Q: What does DFT-r2SCAN give for MgTiNi2Si2 (space group P21/m)?
A: The average volume per atom is 13 Å3/atom.

Task: estimate the r2SCAN+U result for Ni₄O₁₉Rb₁₁Te₃ (space group No. 1).
Answer: average volume per atom 17 Å3/atom

Task: estimate the r2SCAN+rVV10 result for Nb9Se (space group C2/m).
Answer: calculated density 8.54 g/cc, energy above the lowest-energy combination of other phases 42 meV/atom and Fermi-level density of states 0.86 per eV per atom

Task: estimate the DFT-r2SCAN result for α-FeO₄S (space group No. 63).
Answer: calculated density 3.65 g/cc and E_coh 4.63 eV/atom
Measurements on it find a density of 3.65 g/cm³ (α, CrVO4 type, powder, X-ray density).

Q: What does DFT-PBE give for SmTl (space group No. 123) (remark: 4f moments left out)?
A: The magnetic moment per atom is 0.0 μ_B/atom.

Q: What does DFT-PBE give for Ba₂Li₂Te₃ (space group No. 166)?
A: The enthalpy of formation is -1.5 eV/atom.

Q: What does DFT-r2SCAN give for KNaCaBr4 (space group Imma)?
A: The magnetic moment per atom is 0.0 μ_B/atom.

Q: What does DFT-r2SCAN give for Eu3Y3O2N4 (space group P4/mmm)?
A: The calculated density is 7.32 g/cc, the E_coh is 5.83 eV/atom and the Fermi-level density of states is 0.69 per eV per atom.

Q: What does DFT-r2SCAN give for CsPtSb (space group No. 187)?
A: The average volume per atom is 35 Å3/atom.

Task: estimate the r2SCAN+rVV10 result for Cs₂HgO₂ (space group No. 139).
Answer: magnetic moment per atom 0.0 μ_B/atom

Q: What does DFT-r2SCAN give for MnNi₂O₆Rh (space group No. 146)?
A: The enthalpy of formation is -1.4 eV/atom.

Task: estimate the DFT-r2SCAN result for Rb₂SnTe₅ (space group No. 140).
Answer: calculated E_gap 0.9 eV

Task: estimate the DFT-r2SCAN result for MnAuZn (space group Pnma).
Answer: magnetic moment per atom 1.4 μ_B/atom

Task: estimate the DFT-PBE result for Mn₂Si₂Sr (space group No. 139).
Answer: calculated density 4.73 g/cc, energy above the lowest-energy combination of other phases 82 meV/atom, E_coh 4.03 eV/atom and Fermi-level density of states 0.45 per eV per atom

Q: What does DFT-r2SCAN give for SrZnBi2 (space group I4/mmm) (no spin)?
A: The calculated density is 7.90 g/cc, the E_coh is 2.49 eV/atom and the Fermi-level density of states is 0.16 per eV per atom.

Q: What does DFT-r2SCAN give for Al₄Ba₃O₉ (space group No. 5)?
A: The magnetic moment per atom is 0.0 μ_B/atom.

Q: What does r2SCAN+rVV10 give for KLaTe₄Th (space group No. 24)?
A: The calculated density is 6.69 g/cc, the energy above the lowest-energy combination of other phases is 31 meV/atom and the E_coh is 4.67 eV/atom.

Task: estimate the r2SCAN+rVV10 result for zavaritskite (BiOF) (space group P4/nmm).
Answer: magnetic moment per atom 0.0 μ_B/atom

Q: What does DFT-r2SCAN give for CFe₃ (space group No. 182)?
A: The average volume per atom is 10 Å3/atom.
In experiments on CFe3 (Pnma), the volume is 9.66 Å³/atom (60 K, diffraction).

Q: What does DFT-r2SCAN give for CrFeScSi₂ (space group No. 131)?
A: The average volume per atom is 15 Å3/atom.

Task: estimate the r2SCAN+rVV10 result for BaF₆Si (space group No. 166).
Answer: calculated density 4.53 g/cc, energy above the lowest-energy combination of other phases -183 meV/atom and E_coh 5.44 eV/atom
In the lab, BaF6Si (R-3m) shows a density of 4.29 g/cm³ (rhombohedral).

Task: estimate the r2SCAN+U+rVV10 result for CrO₆Ra₂W (space group No. 187).
Answer: magnetic moment per atom 0.0 μ_B/atom

Task: estimate the DFT-HSE06 result for Cs₂I₉Ta₃ (space group No. 12).
Answer: calculated E_gap 1.7 eV

Q: What does r2SCAN+U give for Ba₄Co₃O₇ (space group No. 217)?
A: The enthalpy of formation is -2.1 eV/atom.